DFT results

According to Boltzmann equation in PET-MAD, on a structure that the potential relaxed and DFT didn't, Na2AgSb (space group No. 63) (temperature: 300) has a relative coherence contribution to the lattice thermal conductivity at 300 K (BTE, machine-learned potential) of 9 %, a MLIP-BTE ratio of four-phonon to total scattering for heat-conducting modes at T = 300 K of 12 % and a mean free path above which phonons carry half of the heat at 300 K (Boltzmann transport, machine-learned potential) of 17.2 nm.
According to r2SCAN+rVV10, GaSi2N2 (space group No. 164) has a ΔE_f of -0.62 eV atom⁻¹.
According to HSE06, NiAs-type MnTe has a V/N of 25.0 Å³/atom. In the lab, it shows a volume of 25.20 Å³/atom (diffraction).
At the r2SCAN level, VCr2AlC2 (space group No. 194) shows a V/N of 10.8 Å³/atom.
At the HSE06 level, Ba2ZnTeO6 (space group No. 166) shows a ΔE_f of -2.03 eV atom⁻¹.
At the r2SCAN level, Ba2NdAlO5 (space group No. 4) shows a max. k_t² of 3.0 %, a highest longitudinal piezoelectric charge constant of 10.4 pC/N, a maximum longitudinal piezoelectric constant e_33 of 0.91 C/m2, a max. clamped-film piezoelectric constant e31,f of 1.19 C/m2, a maximum longitudinal piezoelectric voltage coefficient of 54.1 mV m/N and a maximum piezoelectric energy-harvesting FOM (e31,f)²/(ε_0ε_r) of 5.2 GPa.
According to r2SCAN, ramsdellite TiO2 has a density of 3.90 g/cc, an E_compound − E_competing phases of 57 meV/atom and a cohesive energy of 6.71 eV atom⁻¹. In the lab, it shows a density of 3.87 g/cm³ (TiO2-R (ramsdellite)). In the lab, TiO2 (rutile, P42/mnm) shows a cohesive energy of 6.5805 eV per atom (0 K).
According to PBEsol, PaTiTc2 (space group Fm-3m) has a PBEsol temperature derivative of pressure at constant volume and 300 K of 4.10 MPa/K and a magnitude of the average linear CTE at 300 K from PBEsol of 7.3 ppm/°C.
According to PBEsol, BaCu2Ga (space group R-3m) has an electrical resistivity of a square nanowire 8 nm wide at 300 K of 24.7 μΩ cm.
According to r2SCAN, CeHgN2 (space group No. 166) has a ΔE_f of -0.70 eV atom⁻¹.
According to r2SCAN, RbIrSi (space group P4/nmm) has a density of 5.30 g/cc, a cohesive energy of 4.66 eV atom⁻¹ and an electronic DOS g(E_F) of 0.236 per eV per atom.
At the G0W0 with spin-orbit coupling level, TlTaCl6 (space group No. 15) shows a calculated bandgap of 4.65 eV.